{"compound": "Ta2TiMoC2", "space_group": "P3m1", "method": "r²SCAN", "near-Fermi-level density of states (DOS, window half-width ≈ 0.2 eV) [states/eV per atom]": 0.532}
{"compound": "CdHgAsBr", "space_group": "P3m1", "method": "r2SCAN+D3(BJ)", "near-Fermi-level density of states (DOS, window half-width ≈ 0.2 eV) [states/eV per atom]": 0.114}
{"compound": "TaMoSe4", "space_group": "P-6m2", "method": "rev-vdW-DF2", "near-Fermi-level density of states (DOS, window half-width ≈ 0.2 eV) [states/eV per atom]": 0.442}
{"compound": "hcp lutetium", "method": "WC", "near-Fermi-level density of states (DOS, window half-width ≈ 0.2 eV) [states/eV per atom]": 1.735, "Fermi velocity averaged over the Fermi surface [10⁵ m/s]": 2.900}
{"compound": "HfTeS2", "system": "sheet", "method": "GGA-PBE", "remark": "doubtful", "near-Fermi-level density of states (DOS, window half-width ≈ 0.2 eV) [states/eV per atom]": 0.051}
{"compound": "AgInCuSn", "space_group": "Pm", "system": "at 6 GPa", "method": "WC", "near-Fermi-level density of states (DOS, window half-width ≈ 0.2 eV) [states/eV per atom]": 0.329}
{"compound": "MnFeCoPt", "space_group": "Amm2", "method": "GGA-PBEsol", "near-Fermi-level density of states (DOS, window half-width ≈ 0.2 eV) [states/eV per atom]": 0.815, "near-E_F spin polarization [%]": -54.24, "maximum spin magnetic moment on a single atom [Bohr magnetons]": 3.505}
{"compound": "ZrNiGe2Si2", "space_group": "C2", "system": "on the lattice of TiNiGe2Si2", "method": "LDA", "near-Fermi-level density of states (DOS, window half-width ≈ 0.2 eV) [states/eV per atom]": 0.468}
{"compound": "B2 nickel monoaluminide", "system": "-1.6% equibiaxial strain in (110)", "method": "GGA-PBE", "near-Fermi-level density of states (DOS, window half-width ≈ 0.2 eV) [states/eV per atom]": 0.406, "Fermi velocity averaged over the Fermi surface [10⁵ m/s]": 7.379, "strain energy per atom [meV per atom]": 6.184, "mean biaxial stress (tension positive) [GPa]": -5.430}
{"compound": "Si2CGe", "space_group": "P-4m2", "system": "-1% equibiaxial strain in (001)", "method": "GFN1-xTB (tight binding)", "near-Fermi-level density of states (DOS, window half-width ≈ 0.2 eV) [states/eV per atom]": 0.122, "strain energy per atom [meV per atom]": 2.252, "mean biaxial stress (tension positive) [GPa]": -2.094}
{"compound": "cubic tantalum nitride", "method": "GGA-PBEsol", "near-Fermi-level density of states (DOS, window half-width ≈ 0.2 eV) [states/eV per atom]": 0.368, "relative total energy (P-62m phase taken as zero) [meV per atom]": 288.4}
{"compound": "TaCoAl", "space_group": "Cmmm", "method": "r²SCAN", "near-Fermi-level density of states (DOS, window half-width ≈ 0.2 eV) [states/eV per atom]": 0.728}
{"compound": "HfSnS4", "space_group": "C2/m", "system": "-3.6% axial strain in the [001] direction", "method": "LDA", "near-Fermi-level density of states (DOS, window half-width ≈ 0.2 eV) [states/eV per atom]": 0.080}
{"compound": "Ru3Co2Ni", "space_group": "P-3m1", "method": "r²SCAN", "near-Fermi-level density of states (DOS, window half-width ≈ 0.2 eV) [states/eV per atom]": 1.079, "near-E_F spin polarization [%]": 26.09, "maximum spin magnetic moment on a single atom [Bohr magnetons]": 1.897}
{"compound": "NaPt3Al", "space_group": "P6/mmm", "system": "-2% axial strain in the [0001] direction", "method": "TPSS", "remark": "doubtful", "near-Fermi-level density of states (DOS, window half-width ≈ 0.2 eV) [states/eV per atom]": 0.323}
{"compound": "tantalum diselenide", "space_group": "P6_3/mmc", "system": "using the TaS2 cell parameters", "method": "r2SCAN+rVV10", "near-Fermi-level density of states (DOS, window half-width ≈ 0.2 eV) [states/eV per atom]": 0.629}
{"compound": "β-tin silicon", "space_group": "I4_1/amd", "method": "GGA-PBEsol", "near-Fermi-level density of states (DOS, window half-width ≈ 0.2 eV) [states/eV per atom]": 0.353, "Fermi velocity averaged over the Fermi surface [10⁵ m/s]": 12.71, "Voigt–Reuss–Hill shear modulus [GPa]": 51.15, "Hill Young's modulus E_H [GPa]": 133.8, "relative total energy (Cmcm phase taken as zero) [meV per atom]": 94.49, "ν (Hill average)": 0.308, "measured": "Si (Fd-3m): shear modulus = 66.5 GPa, Young's modulus = 170 GPa (single crystal, bulk value); Si (amorphous): Poisson's ratio = 0.22 (298 K)"}
{"compound": "Sn3Sb2", "space_group": "Pn-3m", "method": "WC", "remark": "doubtful: the k-mesh, or the interpolation on it, may be too coarse", "near-Fermi-level density of states (DOS, window half-width ≈ 0.2 eV) [states/eV per atom]": 0.301}
{"compound": "Ga2NP", "space_group": "P-3m1", "system": "pressurized to 3 GPa", "method": "rVV10", "near-Fermi-level density of states (DOS, window half-width ≈ 0.2 eV) [states/eV per atom]": 0.259}
{"compound": "Nb2CN", "space_group": "P4/mmm", "system": "+2.25% shear deformation between [110] and [001]", "method": "WC", "remark": "doubtful: the differences between the cells may be largely numerical noise or rounding", "near-Fermi-level density of states (DOS, window half-width ≈ 0.2 eV) [states/eV per atom]": 0.432}
{"compound": "RhCuAl4", "space_group": "Cmmm", "system": "pressurized to 10 GPa", "method": "SCAN", "near-Fermi-level density of states (DOS, window half-width ≈ 0.2 eV) [states/eV per atom]": 0.372}
{"compound": "NiCuSn2", "space_group": "P-3m1", "method": "GGA-PBE", "near-Fermi-level density of states (DOS, window half-width ≈ 0.2 eV) [states/eV per atom]": 0.389, "Fermi velocity averaged over the Fermi surface [10⁵ m/s]": 8.684}
{"compound": "Rb4CuPBr3", "space_group": "P-6m2", "system": "at 1 GPa", "method": "GGA-PBEsol", "near-Fermi-level density of states (DOS, window half-width ≈ 0.2 eV) [states/eV per atom]": 0.228, "near-E_F spin polarization [%]": 8.80, "maximum spin magnetic moment on a single atom [Bohr magnetons]": 0.051}
{"compound": "RuPd2Ni3Si3", "space_group": "Amm2", "system": "(001)-plane biaxial strain: +3%, cell clamped out of plane", "method": "GGA-PBE", "near-Fermi-level density of states (DOS, window half-width ≈ 0.2 eV) [states/eV per atom]": 0.522}